1. NaCuIn2Se4 (Fmm2): DFT-r2SCAN E_onset (α = 10 μm⁻¹) 1.732 eV, reflectance at 589 nm 23.24 %, n(589 nm) 2.625, k (589 nm) 0.733, n(193 nm) 2.280, k (193 nm) 1.626
2. MnPd3 (P63/mmc): TASK density of states N(E) averaged over approximately EF ± 0.2 eV 0.728 states/eV per atom, largest single-site spin moment (m_max) 4.341 μ_B [experiment: MnPd3 (I4/mmm): ordered moment 4 μB (for Mn, give or take 0.2, by neutron diffraction, on a polycrystal)]
3. Cs2CdSnTeSe3 (Cm): optB88-vdW orientationally averaged effective hole mass (harmonic average) 0.604 m_e
4. ZnRbP (P-6m2): DFT-r2SCAN average volume per atom 26.1 Å³ per atom